First-principles data

When the (100) surface of TiPdSi2 (space group Pmn21) (3.9 Å film) is calculated with GGA-PBE, the surface energy γ is 1.25 J/m2.

When a (110) film of SnPtTe4 (about 11 Å thick ({100} on the underlying cubic axes), with Hf for the outermost Pt) is calculated with GGA-PBEsol, the ionisation energy is 4.91 eV.

We ran HSE on a neutral Mo-on-W antisite defect in WMoP2Cl2 (space group P3m1) ((0001)-oriented, in-plane biaxial strain of +2.25%, supercell size 24 atoms) and found that its calculated largest spacing between adjacent energy levels near the Fermi level is 0.941 eV and its calculated HOMO-LUMO energy gap ΔE_HL is 0.941 eV.

We ran LDA on the neutral Nb vacancy in HfNbO4 (space group P-4m2) (supercell size: 24 atoms) and found that its density of states N(E) averaged over approximately E_F ± 0.4 eV is 0.249 states/eV per atom.

We ran AM05 on PtNiSi2(010) surface (space group Pmc21) (thickness t = 17.3 Å) (remark: doubtful: it includes the strain energy of another functional's geometry) and found that its surface energy γ is 2.43 J/m2.

When bulk SrZn2N2 (P-3m1) is measured, the band gap is 1.6 eV (powder). When SrZn2N2(11-20) surface (space group P-3m1) (thickness t = 5.4 Å) is calculated with PBE+D3 (remark: doubtful: the gap is so narrow that the bands may be crossed or inverted), the calculated minimum direct band gap is 0.168 eV.

When B2AsSb (space group R3m) is calculated with GGA-PBEsol, the cell volume per atom is 15.8 Å³ per atom.

We ran PET-OMAD-S (machine-learned potential) on the (100) surface of YSc2InN4 (space group I4/mmm) (7.0 Å film) and found that its surface energy γ is 1.05 J/m2.

We ran SevenNet-l3i5 (machine-learned potential) on Hg3Zn3Se5Te (space group P3m1) and found that its formation energy is -0.40 eV per atom.

When ThRu2Ge2 (space group I4/mmm) is calculated with r²SCAN, the formation energy is -0.75 eV per atom.

We ran revPBE on Sn2CGe(11-20) surface (space group R3m) (thickness t = 5.9 Å) and found that its E_vac − E_CBM is 4.04 eV.

We ran EAM (force field) on Co2NiAl (space group I4/mmm) and found that its cell volume per atom is 12.3 Å³ per atom.

We ran HSE on In5GaAl4Sb10 (space group Pm) (remark: doubtful: it includes the strain energy of another functional's geometry) and found that its energy of mixing ΔE_mix (reference states: Ga3Al2Sb5 and In3Al2Sb5, both in space group Cm) is 2.680 meV per atom.

When Ti4NbAl2C3 (space group R3m) is calculated with WC (remark: doubtful: it includes the strain energy of another functional's geometry), the formation energy is -0.79 eV per atom.

We ran LDA on a two-dimensional (2D) nanosheet of TaReS4 (space group Pm) (1L) and found that its ionisation energy is 5.65 eV.

We ran r2SCAN+rVV10 on a Sn dopant on a Ga site (site 2 of 2) in Ga2NbSbO8 (space group Cm) (1 in every 8 substituted) and found that its substitutional energy is 2.08 eV.

When VTaC2(110) surface (space group P4/mmm) (thickness t = 8.7 Å) is calculated with r²SCAN, the vacuum work function is 3.83 eV.

Experimentally, CsO2 (I4/mmm) has a formation enthalpy of -68.4 kcal/mol (298 K). We ran MACE-MPA-0 (machine-learned potential) on tetragonal CsO2 and found that its formation energy is -1.05 eV per atom.

When In2AlPSb2 (space group Cm) is calculated with PET-OMAD-S (machine-learned potential), the formation energy is -0.14 eV per atom.

We ran GGA-PBEsol on the neutral O vacancy (next to 3 Mg and 1 Zn) in MgCdZn2O4 (space group P3m1) (supercell size: 32 atoms) and found that its calculated largest spacing between adjacent energy levels near the Fermi level is 0.486 eV and its calculated HOMO-LUMO energy gap ΔE_HL is 0.486 eV.

We ran rev-vdW-DF2 on CoIrCl6 (space group C2) and found that its conduction-band effective mass is 2.33 mₑ.

We ran MACE-MPA-0 (machine-learned potential) on a neutral W vacancy in Hf3WC4 (space group R-3m) (32-atom cell, from the pure elements) and found that its E_f is 4.51 eV.

When a Sb dopant on a Ge site (next to 3 Si and 1 Sn) in SnSi2CGe2 (space group P3m1) (1 in every 8 substituted) is calculated with GGA-PBEsol, the substitutional energy is 0.97 eV.

When CdHgZnS3(010) surface (space group Cm) (thickness t = 6.1 Å) is calculated with HSE06@PBE, the calculated minimum direct band gap is 2.487 eV.

When a sheet of Sb2SeTe2 is calculated with PBE+D3(BJ), the E_vac − E_CBM is 4.13 eV.

We ran LDA on Ti3Cr3S(010) surface (space group Cm) (thickness t = 3.8 Å) (remark: doubtful) and found that its mean nearest-neighbor separation is 2.220 Å, its height difference between the highest and lowest nuclei in the film is 2.631 Å and its shortest interatomic distance is 2.108 Å.

When the neutral Pb vacancy in Pb2SSe (space group R-3m) (pure-element reservoirs, 28-atom supercell) is calculated with revPBE (remark: doubtful: it includes the strain energy of another functional's geometry), the E_f is 1.83 eV.

When bulk Ga2O3 (monoclinic, C2/m) is measured, the band gap is 4.9 eV. When the (110) surface of β-Ga2O3 (space group C2/m) (9.0 Å film) is calculated with GGA-PBE, the calculated electronic band gap is 1.86 eV.

When WMoO4(010) surface (space group Cmmm) (thickness t = 14.0 Å) is calculated with PBEsol+U, the density of states N(E) averaged over approximately E_F ± 0.2 eV is 0.355 states/eV per atom.

We ran vdW-DF-cx on an Al dopant on a Sn site (next to 3 Ge and 1 Sn) in Sn3Ge2Si (space group P3m1) (1 in every 12 substituted) and found that its density of states N(E) averaged over approximately E_F ± 0.4 eV is 0.140 states/eV per atom.

We ran r²SCAN on In4PbTe3 (space group I4/mcm) and found that its cell parameter a is 8.825 Å and its lattice constant c is 12.90 Å.

When the (001) surface of wilkmanite (Ni3Se4) (thickness t = 10.5 Å) is calculated with GGA-PBEsol, the vacuum work function is 5.18 eV.